PdMgTe (F4̄3m) was studied in DFT (PBEsol), where its net spin moment equals 0.00 μ_B/atom.
Ga2S3 (P-3m1) was studied in r2SCAN+rVV10, where its net spin moment equals 0.00 μ_B/atom.
CuGeAsTe (P-3m1) was studied in r2SCAN+rVV10, where its net spin moment equals 0.00 μ_B/atom.
In the lab, MnSmSi2 (Cmcm) shows a net moment of 0.475 μB/atom (extrapolated to infinite field, at 4.2 K, by magnetic measurements, on a polycrystal). MnSmSi₂ (Cmcm) was studied in r2SCAN meta-GGA (remark: 4f moments left out), where its net spin moment equals 0.00 μ_B/atom.
Co₂V (P4₂/mnm) was studied in r2SCAN meta-GGA, where its net spin moment equals 0.72 μ_B/atom.
RhCu₆La₇O₂₁ (R3̄) was studied in r2SCAN meta-GGA, where its net spin moment equals 0.00 μ_B/atom.
Within HSE06 hybrid DFT, SrCu2GeS4 (P3121) is found to have a net spin moment of 0.00 μ_B/atom.
Experiment gives Fe2O3 (R-3c) a saturation moment per atom of 0.002 μB (α (hematite), in a saturating field, along perpendicular to [111], weak ferromagnetic moment of canted antiferromagnet). alpha-Fe2O3 (R-3c) was studied in r2SCANh, where its net spin moment equals 0.00 μ_B/atom.